PBE+SOC gives rock-salt LaSe(001) (Fm3̄m) (film thickness 9.2 Å) an average DOS within approximately ±0.2 eV of the Fermi level of 0.456 states/eV per atom.
PW91 gives a (100)-oriented slab of PdSn intermetallic (≈9 Å thick, Sn → Ge substitution at the outermost Sn sites) an average DOS within approximately ±0.2 eV of the Fermi level of 0.418 states/eV per atom.
DFT-PBE gives trigonal AlIn₂AsSb₂ (P3m1) an average DOS within approximately ±0.2 eV of the Fermi level of 0.039 states/eV per atom.
DFT-PBEsol gives rhombohedral sodium molybdenum oxide NaMoO₂ (R3̄m) an average DOS within approximately ±0.2 eV of the Fermi level of 0.268 states/eV per atom and a Fermi-surface average of v_F of 6.495 10⁵ m/s.
vdW-DF-cx predicts that γ′-Co₃Nb(111) (film thickness 12.4 Å) has an average DOS within approximately ±0.2 eV of the Fermi level of 1.397 states/eV per atom.
WC gives tetragonal Ca₂Au₂Pb intermetallic (P4/mbm) (remark: doubtful) an average DOS within approximately ±0.2 eV of the Fermi level of 0.397 states/eV per atom.
DFT (r2SCAN) gives Cu3Au-type Rh₃Hf(111) (film thickness 4.5 Å) an average DOS within approximately ±0.2 eV of the Fermi level of 1.059 states/eV per atom.
DFT-PBE predicts that TiAl3-type Ga₃Ta has an average DOS within approximately ±0.2 eV of the Fermi level of 0.195 states/eV per atom.
DFT-PBE predicts that a (110)-oriented slab of Zr₂PdZn intermetallic (≈10 Å thick, Pd → Au substitution at the outermost Pd sites) has an average DOS within approximately ±0.2 eV of the Fermi level of 1.082 states/eV per atom.
DFT-PBEsol predicts that a (010) slab of orthorhombic Fe₃CoPdNi intermetallic (Amm2) (film thickness 7.3 Å) has an average DOS within approximately ±0.2 eV of the Fermi level of 1.035 states/eV per atom, a spin polarisation near the Fermi level of -69.72 % and a largest local spin magnetic moment μ_spin of 2.936 μ_B.
DFT-PBEsol predicts that CsCl-type AlNi(110) (film thickness 8.2 Å) has an average DOS within approximately ±0.2 eV of the Fermi level of 0.510 states/eV per atom.
DFT (r2SCAN) predicts that the (11-20) surface of Zr2CS MAX phase (P63/mmc) (8.5 Å film) has an average DOS within approximately ±0.2 eV of the Fermi level of 0.454 states/eV per atom.
DFT-PBEsol gives a (010) slab of orthorhombic FeCoNi intermetallic (Imm2) (film thickness 3.5 Å) an average DOS within approximately ±0.2 eV of the Fermi level of 1.532 states/eV per atom, a spin polarisation near the Fermi level of -77.44 % and a largest local spin magnetic moment μ_spin of 2.804 μ_B.
DFT (LDA) predicts that orthorhombic rhenium aluminum boride Re₂AlB₂(110) (Cmmm) (film thickness 11.7 Å) has an average DOS within approximately ±0.2 eV of the Fermi level of 0.485 states/eV per atom.
DFT-PBEsol predicts that a (110) slab of tetragonal MnFeNi₂ intermetallic (P4/mmm) (film thickness 7.4 Å) has an average DOS within approximately ±0.2 eV of the Fermi level of 0.861 states/eV per atom, a spin polarisation near the Fermi level of -50.83 % and a largest local spin magnetic moment μ_spin of 4.082 μ_B.
WC gives tetragonal titanium niobium oxide TiNbO₄(100) (I4̄m2) (film thickness 7.9 Å) (remark: doubtful) an average DOS within approximately ±0.2 eV of the Fermi level of 0.293 states/eV per atom.
DFT-PBEsol predicts that trigonal vanadium carbide V₂C(101̄0) (P3̄m1) (film thickness 5.0 Å) has an average DOS within approximately ±0.2 eV of the Fermi level of 1.305 states/eV per atom.
DFT-PBE predicts that NiAs-type TiS has an average DOS within approximately ±0.2 eV of the Fermi level of 0.561 states/eV per atom.
DFT-PBE gives sudburyite (PdSb) (P63/mmc) an average DOS within approximately ±0.2 eV of the Fermi level of 0.501 states/eV per atom.
DFT-PBE predicts that orthorhombic RhGe(100) (film thickness 8.6 Å) has an average DOS within approximately ±0.2 eV of the Fermi level of 0.673 states/eV per atom.
r2SCAN+SOC gives a (100) slab of tetragonal HfZrCu intermetallic (I4mm) (film thickness 6.3 Å) an average DOS within approximately ±0.2 eV of the Fermi level of 1.098 states/eV per atom.
DFT (r2SCAN) gives NiAuSn2 (P-3m1) an average DOS within approximately ±0.2 eV of the Fermi level of 0.455 states/eV per atom and a Fermi-surface average of v_F of 7.384 10⁵ m/s.
PBE+D3(BJ) predicts that a sheet of VS2 (P-3m1) (4 layers) has an average DOS within approximately ±0.2 eV of the Fermi level of 0.685 states/eV per atom.
DFT-PBE predicts that triclinic palladium bismuth antimonide PdBiSb(110) (P1̄) (film thickness 9.4 Å) has an average DOS within approximately ±0.2 eV of the Fermi level of 0.514 states/eV per atom.
DFT (r2SCAN) predicts that orthorhombic tantalum nickel boride TaNiB₂(001) (Pnma) (film thickness 8.1 Å) has an average DOS within approximately ±0.2 eV of the Fermi level of 0.526 states/eV per atom.
DFT-PBEsol predicts that hexagonal TaSiC₂(101̄0) (P6₃mc) (film thickness 8.3 Å) has an average DOS within approximately ±0.2 eV of the Fermi level of 0.211 states/eV per atom.
DFT-PBEsol gives fluorite-type CoSi2 (Fm-3m) an average DOS within approximately ±0.2 eV of the Fermi level of 0.339 states/eV per atom and a Fermi-surface average of v_F of 7.560 10⁵ m/s.
vdW-DF-cx predicts that the (100) surface of FeMoSi2 (P21) (9.3 Å film) has an average DOS within approximately ±0.2 eV of the Fermi level of 0.859 states/eV per atom, a spin polarisation near the Fermi level of -0.83 % and a largest local spin magnetic moment μ_spin of 1.475 μ_B.
rVV10 predicts that monoclinic tantalum tungsten molybdenum sulfide TaWMoS₆ (Cm) has an average DOS within approximately ±0.2 eV of the Fermi level of 0.318 states/eV per atom.
DFT-PBEsol predicts that WGeSi (C2/m) has an average DOS within approximately ±0.2 eV of the Fermi level of 0.165 states/eV per atom.
DFT (r2SCAN) gives rhombohedral yttrium tantalum carbide YTaC₂(101̄0) (R3̄m) (film thickness 5.6 Å) an average DOS within approximately ±0.2 eV of the Fermi level of 0.477 states/eV per atom.
rSCAN predicts that MnGe (P213) has an average DOS within approximately ±0.2 eV of the Fermi level of 0.387 states/eV per atom, a spin polarisation near the Fermi level of -18.21 % and a largest local spin magnetic moment μ_spin of 2.429 μ_B. Measurements on it find an ordered moment of 1.81 μB (B20, for Mn, neutron powder diffraction).